DFT results

crystal  space group  system  method  remark  work function φ [eV]  experimental value
(100)-oriented FeCo₂Ni₂ surface  C2/m  t_film = 14.2 Å  DFT-r2SCAN  -  4.58  -
CoFe  P2/c  (001) surface, 8.0 Å film  DFT-PBE  -  3.95  -
(11-20)-oriented WMoN₂ surface  P3m1  t_film = 7.3 Å  DFT-PBEsol  -  4.25  -
TlPb  -  (11-20)-oriented film, parent-cubic {110} orientation, thickness of about 10 Å, with replacement of the outermost lead by tin  DFT-PBEsol  -  3.93  -
MnFeB₂  -  (100)-oriented film, thickness: approx. 7 Å, indexing: ordered cell, substitution: Ru for outermost Fe  DFT-PBE  -  4.83  -
Pb  -  (0001)-oriented film, thickness ≈ 15 Å, Sn substituted for the outermost Pb  DFT (LDA)  -  4.25  -
(10-10)-oriented dhcp K surface  -  t_film = 8.2 Å  DFT-r2SCAN  -  2.40  K (Im-3m): work function = 2.3 eV
Zr2NbCN2  Imm2  (010) surface, 9.1 Å film  r2SCAN+rVV10  -  2.69  -
(001)-oriented orthorhombic NiGe surface  Pnma  t_film = 5.7 Å  DFT (LDA)  -  4.47  -
(0001)-oriented D019 Fe₃Ga surface  -  t_film = 4.1 Å  DFT-r2SCAN  -  4.80  -
(010)-oriented BaSr surface  Cmmm  t_film = 13.4 Å  DFT-PBE  -  2.56  -
Hf₂ZrSnSe₄Te₃S  -  freestanding sheet  DFT-PBEsol  doubtful  5.24  -
(001)-oriented AgAl surface  I4₁/amd  t_film = 8.4 Å  WC  -  4.49  -
(110)-oriented TiCrH surface  Amm2  t_film = 5.0 Å  DFT-PBEsol  doubtful  3.64  -
(001)-oriented Co₂Cu₃ surface  Immm  t_film = 6.1 Å  DFT-PBE  -  4.73  -
Ni6Ge2P  P-62m  (10-10) surface, 15.9 Å film  DFT-PBEsol  -  4.86  -